| crystal | space group | system | theory | volume [Å3/atom] | lab value |
|---|---|---|---|---|---|
| Sr3Zr2SnO9 | P4/mmm, tetragonal | under 4 GPa pressure | PBE | 14.0 | - |
| cubic potassium chromium trifluoride | - | under 2 GPa pressure | SevenNet-0 (machine-learned potential) | 14.6 | KCrF3 (I4/mcm) at ambient pressure: volume 14.69 Å³/atom (diffraction) |
| Ag3Cu3Sn2 | P-6m2, hexagonal | uniaxially strained by -1.2% along [1-100] | PBEsol | 16.1 | - |
| bcc niobium | - | - | GFN1-xTB (tight binding) | 19.0 | volume 17.98 Å³/atom (diffraction) |
| B5AlSb6 | Cm, monoclinic | - | SevenNet-0 (machine-learned potential) | 19.8 | - |
| SnO2 (tin dioxide) | C2/c, monoclinic | - | rigid-ion Morse (force field) | 16.8 | SnO2 (P42/mnm): volume 11.92 Å³/atom (diffraction) |
| VFeCoGe | F-43m, cubic | uniaxially strained by -0.75% along [111] | PBE | 11.9 | - |
| Mg3Cd4HgSe8 | Pm, monoclinic | - | LDA | 26.5 | - |
| TiReSi | P-62m, hexagonal | - | r2SCAN | 14.3 | - |
| Be (beryllium) | P63/mmc, hexagonal | - | PET-OMAD-S (machine-learned potential) | 7.8 | volume 8.11 Å³/atom (diffraction) |
| CdCl2 (cadmium chloride) | R-3m, rhombohedral | under biaxial strain of +3% in the (0001) plane | revPBE+D3(BJ) | 25.2 | unstrained CdCl2 (R-3m): volume 24.94 Å³/atom (diffraction) |
| rock-salt LaAs | Fm-3m | - | PBEsol | 28.5 | volume 29.09 Å³/atom (diffraction) |
| Cd2SSe | P3m1, trigonal | - | PBE | 28.1 | - |
| chalcopyrite copper aluminum diselenide | - | - | PET-OMat-S (machine-learned potential) | 22.2 | volume 21.54 Å³/atom (diffraction) |
| Fe4Co3Ni | Cmmm | -0.75% uniaxial strain along [010] | MEAM (force field) | 11.6 | - |
| 2H-molybdenum ditelluride | P63/mmc, hexagonal | - | rev-vdW-DF2 | 25.4 | volume 24.96 Å³/atom (diffraction) |